DFT results

As measured, MgZnO2 (alloy, P63mc) has a band gap of 4.5 eV (film). MgZnO2 in R3m, rhombohedral was studied in ωB97X, where its calculated Eg^dir equals 8.369 eV.
Within Stillinger-Weber (force field), Hg2Zn3S2Te3 in Imm2, orthorhombic (under uniaxial strain of +1% in the [100] direction) (remark: without LO-TO splitting) is found to have a top zone-centre optical mode of 412 cm^-1.
Mg5S2Se2Te in R3m, rhombohedral was studied in HISS, where its conduction-band effective mass equals 0.25 mₑ.
VRh in Cmmm, orthorhombic (+1.6% uniaxial deformation along [001], cell otherwise fixed) was studied in r²SCAN (remark: without LO-TO splitting), where its top zone-centre optical mode equals 323 cm^-1.
Within GGA-PBEsol, SrSb2SnO6 in R3, rhombohedral (under uniaxial strain of +1.5% in the [0001] direction) is found to have a calculated Eg^dir of 2.948 eV.
CuSnGe2O6 in R3, rhombohedral was studied in r2SCAN+rVV10 (remark: without LO-TO splitting), where its top zone-centre optical mode equals 642 cm^-1.
In the lab, MgO2 (Pa-3) shows an optical gap of 4.41 eV (nanostructure, UV-Vis absorption). magnesium peroxide in Pa-3, cubic ((001) biaxial strain, ε = -2%) was studied in M11, where its calculated band gap Eg equals 12.3 eV.
CuInAl3GaS8 in R3m, rhombohedral was studied in PBEsol0, where its mean atomic volume equals 18 Å³ per atom.
Ti3Mo2Rh in P4/mmm was studied in GGA-PBEsol, where its heat of formation equals -0.4 eV atom⁻¹.
Within GGA-PBEsol, Zr2TiAg in P42/mmc is found to have a heat of formation of 0.0 eV atom⁻¹.
Ti3Mo2WGe2Si in Amm2, orthorhombic was studied in r2SCAN-L, where its heat of formation equals -0.4 eV atom⁻¹.
Cd3Zn2STe4 in Cm (-3.6% biaxial strain in the (010) plane) was studied in r²SCAN, where its mean atomic volume equals 29 Å³ per atom.
HfMnAu4 in P4/mmm was studied in MACE-MPA-0 (machine-learned potential), where its B0 equals 151 GPa.
Within r²SCAN, CoAg4Sn in C2/m, monoclinic (remark: without LO-TO splitting) is found to have a top zone-centre optical mode of 166 cm^-1.
Within r2SCAN+D3(BJ)-ATM, Lu2BiTe in C2/m is found to have a density of states within about 0.4 eV of the Fermi energy of 0.398 states/eV per atom.
Within GGA-PBEsol, CaSWO6 in P3, trigonal is found to have a crystal density of 4.861 g/cc, an average nearest-neighbor distance ⟨dNN⟩ of 1.734 Å, a cell length a of 5.253 Å, a lattice parameter c of 5.032 Å and a ⟨d⟩ from the Ca site to its 9 NNs of 2.669 Å.